According to MACE-MPA-0 (machine-learned potential), intermetallic TaCo4Cu [#216] has a G_Hill of 86.91 GPa, an isotropic Young's modulus in the Voigt–Reuss–Hill (VRH) scheme of 230.8 GPa, a single-crystal elastic constant C11 of 323.0 GPa, a single-crystal elastic constant C12 of 173.5 GPa, a single-crystal elastic constant C44 of 96.12 GPa and an ω_max(Γ) of the simulation cell of 349.7 cm⁻¹.

At the HSE06 level, intermetallic IrIn4 [#69] (remark: doubtful: it includes the strain energy of another functional's geometry) shows a formation energy of -0.13 eV/atom.

At the r²SCAN level, sodium thulium selenide (NaTmSe2) [#166] shows a near-Fermi-level density of states (DOS, window half-width ≈ 0.4 eV) of 0.592 states/eV per atom, a DOS spin polarization near E_F of -77.85 % and a maximum spin magnetic moment on a single atom of 1.788 μB.

According to HSEsol, zirconium vanadium telluride (ZrVTe4) [#164] (1/1 superlattice) has a total magnetic moment per atom of 0.26 Bohr magnetons per atom.

Experiment gives Nb3Sn (Pm-3n) a volume of 18.33 Å³/atom (diffraction). According to HSE06, cubic niobium-tin has a V/N of 18.5 Å³/atom.

According to MACE-MPA-0 (machine-learned potential), PdPt2NiSiGe [#156] (1/1 superlattice) has a bulk modulus of 152 GPa.

According to LDA, Y2FeAu [P4/mmm] (remark: doubtful: it includes the strain energy of another functional's geometry) has a formation energy of -0.39 eV/atom.

At the PBEsol+DMFT level, intermetallic Ti2Ru3Bi2 [#160] shows a maximum PM-phase persistent d-shell moment of 0.045 μB and a largest instantaneous d-shell magnetic moment of 1.573 μB.